First-principles data

ordered Mg<sub>0.375</sub>Zn<sub>0.625</sub>O (space group P3m1, No. 156), P3m1 site ordering, fraction of unlike pairs = 25% by rSCAN (remark: doubtful: it includes the strain energy of another functional's geometry) => relative energy vs. the P3m1 ordering with 38% heteroatomic pairs 1.446 meV/atom
15R-SiC, ε<sub>biax</sub> = +2.4% in the (0001) plane, all other strains zero by revTPSS => electron effective mass 0.33 m_0 [experiment: unstrained SiC (15R, R3m): electron mass = 1 m_e]
Al<sub>3</sub>PAs<sub>2</sub> (space group P3m1, No. 156), biaxial ε<sub>∥</sub> = +0.5%, (11-20) plane by PBEsol (remark: doubtful) => electron effective mass 0.32 m_0
α-quartz SiO<sub>2</sub> (space group P3<sub>2</sub>21, No. 154) by GW (G₀W₀@PBE) => calculated minimum vertical band gap 9.066 eV [experiment: SiO2 (P42/mnm): optical gap = 8.75 eV (single crystal, 290 K, optical absorption threshold)]
Bi<sub>2</sub>Cs<sub>3</sub>Br<sub>9</sub> (space group P-3m1, No. 164), under uniaxial strain of +4.5% in the [1-100] direction by PET-MAD-S 1.6 (machine-learned potential) => strain energy per atom 3.145 meV/atom, tension-positive uniaxial stress 0.564 GPa
InGa3Al2N6 (space group Cm), -3% biaxial strain in the (001) plane by PET-OMat-S (machine-learned potential) => strain energy per atom 23.01 meV/atom, ⟨σ<sub>∥</sub>⟩ (tension positive) -10.55 GPa
body-centered cubic Nb, biaxial ε<sub>∥</sub> = -1.5%, (001) plane by PBE => cell volume per atom 17.8 A^3/atom [experiment: unstrained Nb (Im-3m): volume = 17.98 Å³/atom (diffraction)]
HfTaSe<sub>4</sub> (space group P2/m, No. 10) by AM05 => mean density of states in a window of roughly ±0.2 eV centred on E<sub>F</sub> 0.354 states/eV per atom
TaSbO<sub>5</sub> (space group Pm, No. 6) by LDA => cell volume per atom 13.5 A^3/atom
sillimanite (Al<sub>2</sub>SiO<sub>5</sub>) (space group Pnma, No. 62), biaxial ε<sub>∥</sub> = +3%, (100) plane by HSE06@PBE => calculated bandgap energy 6.61 eV [experiment: unstrained Al2SiO5 (Pnma): band gap = 9.1 eV (single crystal, XPS valence edge plus core-level electron energy loss onset)]
cubic TiBaO<sub>3</sub> (space group Pm-3m, No. 221), biaxial ε<sub>∥</sub> = +1.6%, (001) plane by HSE06 => calculated minimum vertical band gap 3.095 eV [experiment: unstrained TiBaO3 (Pm-3m): band gap = 3.41 eV (thermal gap from high-temperature equilibrium conductivity (above 600 C), conductivity minimum vs PO2)]
Nb<sub>3</sub>Ti<sub>2</sub>N<sub>5</sub> (space group P-6m2, No. 187), biaxial ε<sub>∥</sub> = -0.8%, (0001) plane by MACE-MPA-0 (machine-learned potential) => cell volume per atom 10.4 A^3/atom
ordered In<sub>0.5</sub>Ga<sub>0.5</sub>N (space group P3m1, No. 156) by GW (G₀W₀@PBE) => calculated bandgap energy 0.74 eV [experiment: In0.5Ga0.5N (alloy, wurtzite, P63mc): band gap = 1.75 eV (film, 295 K, optical absorption)]
CdPt<sub>2</sub>Ca (space group Fm-3m, No. 225) by PET-OMat-S (machine-learned potential) => minimum optical phonon frequency ω<sub>min</sub> at the Γ point (imaginary modes negative) 61.08 1/cm
C (space group Fd-3m), +1.8% shear strain between [110] and [001] by PBEsol0 => calculated bandgap energy 5.93 eV [experiment: C (diamond, Fd-3m): band gap = 5.47 eV (undoped)]
TlSe (space group I4/mcm, No. 140) by LDA (remark: doubtful) => elastic stiffness coefficient c<sub>44</sub> 13.38 GPa, Poisson's ratio from the Hill-averaged bulk and shear moduli 0.310, polycrystalline P-wave velocity 2.487 km/s, v<sub>t</sub> (polycrystal) 1.306 km/s, Debye temperature from elastic wave velocities 146.1 K [experiment: Debye temperature = 180 K (tetragonal)]